Simulation summary

With DFT-PBE, we obtain for Mg4MnPt (space group C222) a largest local magnetic moment (spin contribution) of 3.520 Bohr magnetons.

Calculations on the indium gallium selenide InGaSe2 (space group P3m1) (-0.75% biaxial strain parallel to (0001)) with optB88-vdW yield a CBM effective mass of 0.10 m₀.

With DFT-r2SCAN, we obtain for the calcium bismuth vanadium oxide CaBi2V2O9 (space group Aea2) a largest local magnetic moment (spin contribution) of 0.000 Bohr magnetons.

With PBE+D3(BJ), we obtain for GaB3N2P2 (space group Pmm2) a directionally averaged hole effective mass (harmonic mean) of 0.526 m₀.

Calculations on α-CaH2 with PET-OMat-S (machine-learned potential) yield an average volume per atom of 12 Å^3/atom. In experiments on it, the volume is 12.25 Å³/atom (150 K, diffraction).

With DFT-HSE06, we obtain for the lead calcium tin oxide PbCaSn2O6 (space group P4/mmm) a calculated minimum direct energy gap of 4.343 eV.

With DFT-PBE, we obtain for the mercury cadmium selenide HgCdSe2 (space group P3m1) a ρ_calc of 6.468 g/cm³, a mean nearest-neighbour (NN) spacing of 2.692 Å, a cell parameter a of 4.405 Å, a lattice constant c of 7.193 Å and a ⟨d⟩ from the Cd site to its 4 NNs of 2.687 Å.

Calculations on TaSi2C3 (space group P3m1) with PET-OMat-S (machine-learned potential) yield a C44 of 72.64 GPa, a Poisson's ratio ν_H in the Hill approximation of 0.269, a longitudinal wave speed c_L in a polycrystal of 7.287 km s⁻¹, a polycrystalline shear wave velocity of 4.095 km s⁻¹ and a θ_D from elastic constants of 596.7 K.

Calculations on Tl2BrI (space group P4/mmm) with HSE06@PBE yield a calculated minimum direct energy gap of 2.552 eV.

With PBE+U, we obtain for the titanium oxide TiO2 (space group P3_121) (uniaxial strain ε = -0.5% along [11-20]) a CBM effective mass of 1.44 m₀. Measurements on unstrained TiO2 (anatase, I41/amd) find an electron mass of 1 m_e (single crystal).

Calculations on high quartz (SiO2) with PET-OMat-S (machine-learned potential) yield an average volume per atom of 14 Å^3/atom. Measurements on it find a volume of 13.23 Å³/atom (diffraction).

Calculations on InB3P4 (space group R3m) with GFN1-xTB (tight binding) yield an average volume per atom of 15 Å^3/atom.

Calculations on GaB3As4 (space group Imm2) (at 3 gigapascals) with DFT (LDA) yield a density of electronic states g(E) within roughly 0.2 eV on either side of the Fermi level of 0.102 states/eV per atom.

Calculations on RuFe6 (space group C2/m) with DFT-PBE yield a net magnetic moment μ of 2.1 μ_B/atom.

Calculations on AlIn2P2As (space group P3m1) with DFT-PBEsol yield a modulus of rigidity (Hill average) of 33.24 GPa, an aggregate Young's modulus Y (VRH) of 85.74 GPa, a C11 of 118.6 GPa, a C12 of 45.37 GPa and a C13 of 38.43 GPa.

With DFT-r2SCAN, we obtain for Pb2LuAsO6 (space group P4/mmm) (at 5 gigapascals) an average volume per atom of 13 Å^3/atom.

Calculations on CuCo2Ni intermetallic (space group P4/mmm) with MACE-MPA-0 (machine-learned potential) yield an incompressibility of 189 GPa.

With DFT-PBE, we obtain for Ti2NbN3 (space group Immm) (-2% biaxial strain in the (100) plane) a calculated VBM–CBM gap of 0.0 eV.

With DFT-PBE, we obtain for MgGa2P2 (space group R-3m) a C33 of 131.8 GPa and a C44 of 32.91 GPa.

With WC, we obtain for rutile VO2 (space group P42/mnm) a density of electronic states g(E) within roughly 0.2 eV on either side of the Fermi level of 0.516 states/eV per atom, a degree of spin polarisation around E_F of 93.17 % and a largest local magnetic moment (spin contribution) of 0.826 Bohr magnetons.

Calculations on the titanium tantalum niobium nitride TiTaNbN3 (space group C2/m) with rSCAN (remark: doubtful: it includes the strain energy of another functional's geometry) yield a formation energy of -1.4 eV/atom.

Calculations on the indium aluminum antimonide In4AlSb5 (space group Imm2) (under +3.38% shear between [100] and [001]) with DFT-PBE (remark: doubtful: the gap is so narrow that the bands may be crossed or inverted) yield a calculated VBM–CBM gap of 0.0 eV.

Calculations on the potassium chloride KCl (-1.2% biaxial strain parallel to (001)) with PBE+D3(BJ) yield a calculated VBM–CBM gap of 5.4 eV. In experiments on unstrained KCl (rock-salt, Fm-3m), the band gap is 8.5 eV (approximate).

With DFT (LDA), we obtain for B19 TiPd (space group Pmma) (+4.5% uniaxial strain along [010]) (remark: without LO-TO splitting) a highest optical phonon frequency at Γ of 251 cm⁻¹.

With PBE+D3(BJ), we obtain for Mo2SSe3 (space group P-6m2) a formation energy of -0.8 eV/atom.

With WC, we obtain for HfZrO4 (space group Cmmm) an average volume per atom of 13 Å^3/atom.

With DFT-PBE, we obtain for the tin telluride SnTe (space group Cmcm) (remark: doubtful) a density of electronic states g(E) within roughly 0.2 eV on either side of the Fermi level of 0.026 states/eV per atom.

With DFT-PBEsol, we obtain for the yttrium scandium aluminum nitride YScAlN3 (space group Imm2) (-3% biaxial strain parallel to (010)) a maximum first-shell Sc–neighbour separation r_max of 2.377 Å and a strain component in the direction normal to (010) of 2.239 %.

With DFT-PBEsol, we obtain for the calcium gallium germanide Ca2GaGe (space group Amm2) a ρ_calc of 3.733 g/cm³, a mean nearest-neighbour (NN) spacing of 2.839 Å, a cell parameter a of 4.105 Å, a cell parameter along the b axis of 4.397 Å, a lattice constant c of 10.97 Å and a ⟨d⟩ from the Ge site to its 2 NNs of 2.576 Å.

With DFT-PBEsol, we obtain for the copper gallium aluminum oxide Cu2GaAlO4 (space group P-3m1) (+1% strain along [11-20], no Poisson relaxation) (remark: doubtful) a directionally averaged hole effective mass (harmonic mean) of 3.045 m₀.

Calculations on Ba2InTaO6 (space group P4/mmm) with DFT-PBE (remark: doubtful) yield a directionally averaged hole effective mass (harmonic mean) of 0.624 m₀.

Calculations on ThCr2Si2-type Ni2KSe2 (at 4.5 gigapascals) with DFT-r2SCAN yield a density of electronic states g(E) within roughly 0.2 eV on either side of the Fermi level of 0.980 states/eV per atom.